DFT results

compound, space group, system, method, remark, result, measured
MgZr4Cu, "P4/mmm, #123", -, HISS, -, DOS near E_F (about ±0.2 eV) 0.560 states/eV per atom, -
ordered Hf0.5Zr0.5S0.75Se1.25, "P1, #1", "neutral V_Zr (next to 4 S and 2 Se), 24-site supercell, all Δμ = 0 relative to the elemental phases", LDA, doubtful: it includes the strain energy of another functional's geometry, formation energy 6.94 eV, -
Hf3Zn2, "P4/mmm, #123", "(110) facet, 9.1 Å thick layer", PBEsol, -, surface energy 1.93 J/m^2, -
Au5Cu4, "I4/mmm, #139", -, SevenNet-0 (machine-learned potential), -, elastic stiffness c44 32.68 GPa; ν_H 0.433; longitudinal wave velocity of the polycrystalline aggregate 3.357 km/s; polycrystalline transverse sound velocity 1.150 km/s; elastic-constant Debye temperature T_D 156.4 K, -
SnTiNb2S8, Cm, -, rVV10, -, cell volume per atom 20.8 Å^3/atom, -
InGa3N2As2, Cm, "(010) surface, 9.0 Å film", r2SCAN+D3(BJ), -, IP 4.66 eV, -
Sc4Co3Zn, "P4/mmm, #123", "Ag_Zn, 1 of 4 replaced", SOGGA, doubtful: it includes the strain energy of another functional's geometry, ΔE_sub 0.00 eV, -
Ti2NbCN2, "I4/mmm, #139", "neutral V_C, 30-site supercell, all Δμ = 0 relative to the elemental phases", PET-OMAD-S (machine-learned potential), -, formation energy 0.33 eV, -
Ca5Mg4Al, P4/mmm, "(101) surface, 7.6 Å film", HSE06, -, electron work function 2.90 eV, -
La8As3P3N, R-3m, "Se substituting for P, 1 in 6", HSE06, -, DOS near E_F (about ±0.4 eV) 0.504 states/eV per atom, -
Ga2PSb, C2/m, "(010) surface, 5.5 Å film", LDA, -, electron work function 4.39 eV, -
LaMnAl3, Pm-3m, -, PBEsol, -, incompressibility 92 GPa, -
Mg6STeSe4, C2/m, -, GLLB-SC, -, direction-averaged hole mass m_h (harmonic mean) 0.456 m₀, -
Nb4CoNi7, P-3m1, -, PBEsol, -, density ρ 9.357 g/cm^3; mean nearest-neighbour (NN) spacing 2.476 angstrom; lattice constant a 4.724 angstrom; unit cell dimension c 7.727 angstrom; mean Co–neighbor distance (6 nearest neighbors) 2.374 angstrom; mean Ni–neighbor distance (6 nearest neighbors) 2.366 angstrom, -
MnNiS4, -, 2D sheet, HSE06, doubtful, electron affinity χ 5.21 eV, -
Ti3PdAl2, -, "(100) film, about 10 Å thick ({110} on the underlying tetragonal axes)", PBEsol, -, lattice constant a 4.158 angstrom; cell parameter along the b axis 11.74 angstrom; mean nearest-neighbour (NN) spacing 2.658 angstrom; thickness between the outermost atoms 7.542 angstrom, -
VMnGa, I4mm, "neutral Ga vacancy, 27-atom cell", r2SCAN, -, DOS near E_F (about ±0.4 eV) 0.727 states/eV per atom, -
Zr4Os, "P-1, #2", -, BEEF-vdW, -, DOS near E_F (about ±0.4 eV) 1.106 states/eV per atom, -
FeAlGe, P4/nmm, "(001) surface, 10.9 Å film", PBEsol, -, surface energy 1.53 J/m^2, -
CaCuSb, "P6_3/mmc, #194", "(11-20) facet, 6.6 Å thick layer", HSE06, doubtful: it includes the strain energy of another functional's geometry, surface energy 0.91 J/m^2, -
MgC2, P42/mnm, "(110) surface, 11.1 Å film", HSE06, -, IP 7.21 eV, -
Ba4Sr3Ca2, "C2/m, #12", "(010) facet, 6.7 Å thick layer", r2SCAN, -, electron work function 2.43 eV, -
Ti2InN, "P6_3/mmc, #194", "(11-20) facet, 4.6 Å thick layer", r2SCAN+SOC, -, electron work function 3.78 eV, -
Sc2Zr3Zn2, "R3m, #160", -, BEEF-vdW, "doubtful: the average over energy may be far from the value at the Fermi level itself, and can even change the other way", DOS near E_F (about ±0.4 eV) 0.786 states/eV per atom, -
Zr2PdAl3, "R-3m, #166", "substitutional vanadium on the Zr site, 1 of 8 replaced", HISS, -, DOS near E_F (about ±0.4 eV) 0.428 states/eV per atom; spin polarization around the Fermi energy -4.02 %; total spin magnetic moment of the cell 3.302 μ_B; maximum site-projected spin moment 2.821 μ_B, -
Zr4Co, Ibam, -, HSE06, doubtful: it includes the strain energy of another functional's geometry, heat of formation 0.03 eV/atom, -
ScHf2N3, "P-3m1, #164", -, HSE06, -, DOS near E_F (about ±0.4 eV) 0.227 states/eV per atom, -
ordered Cd0.5Zn0.5S0.5Se0.5, "R3m, #160", "neutral V_Zn (site 2 of 4), 48-site supercell", HSE06, "doubtful: the moment doesn't fit the electron count, so bands are partly filled on this k-mesh", computed largest energy gap near the Fermi level 1.414 eV; computed gap between the highest occupied and lowest unoccupied levels 0.000 eV; total spin magnetic moment of the cell 1 μ_B; maximum site-projected spin moment 0.438 μ_B, "Cd0.5Zn0.5S0.5Se0.5 (wurtzite, P63mc): band gap 2.43 eV (film, 300 K, optical transmission)"
BaTiO3, Pm, "neutral O vacancy (next to 2 Ti), 30-atom cell, from the pure elements", r2SCAN, "doubtful: the cell, or its vacuum, may be too small for this result", formation energy 5.95 eV, -
URhSn, P-62m, "neutral Sn-on-U antisite, 27-atom cell, from the pure elements", PBEsol+D3(BJ)-ATM, doubtful: it includes the strain energy of another functional's geometry, formation energy -0.03 eV, -
IrPt2, "P-3m1, #164", "Fe_Ir, 1 of 9 replaced", r2SCAN, -, ΔE_sub -1.07 eV, -
BaMnGa3, "P4/mmm, #123", "Al_Ga, 1 of 18 replaced", HSE06, doubtful, total spin magnetic moment of the cell 0.247 μ_B; maximum site-projected spin moment 3.165 μ_B, -